compound; symmetry; theory; mean atomic volume [Å³ per atom]; observed
lithium hexafluoromanganate(IV); P-31c; MACE-MPA-0 (machine-learned potential); 11.1; Li2MnF6 (P-3m1): volume = 10.44 Å³/atom (diffraction)
SnMoSe4; P-6m2; rev-vdW-DF2; 23.0; -